Calculated properties

LaPt (Pm-3m) | DFT-r2SCAN | average volume per atom: 24.4 Å^3/atom
SnBr4 (tin bromide) (P21/c) | r2SCAN+rVV10 | average volume per atom: 35.5 Å^3/atom; vs measured: volume = 38.96 Å³/atom (diffraction)
intermetallic PuMg2Ni2 (Pmmn) | DFT-r2SCAN | average volume per atom: 18.6 Å^3/atom
Na2PbCl6 (P312) | r2SCAN+rVV10 | average volume per atom: 26.3 Å^3/atom